Simulation summary

DD-r2SCANH+SOC predicts that a neutral Sn-on-Si antisite (next to 1 Ge, 2 Si and 1 Sn) in Si5Ge4Sn (C2) (40-atom cell) has a calculated widest DOS gap near the Fermi level EF of 0.811 eV and a calculated highest occupied to lowest unoccupied eigenvalue gap of 0.811 eV.
r2SCAN predicts that Cd replacing Ga (site 3 of 6) in ordered In0.25Ga0.75N (P3m1) (1 out of 18) has a calculated widest DOS gap near the Fermi level EF of 0.918 eV and a calculated highest occupied to lowest unoccupied eigenvalue gap of 0.000 eV. Experiment gives In0.25Ga0.75N (alloy, P63mc) a band gap of 2.55 eV (film, 105 nm, 295 K, optical transmission).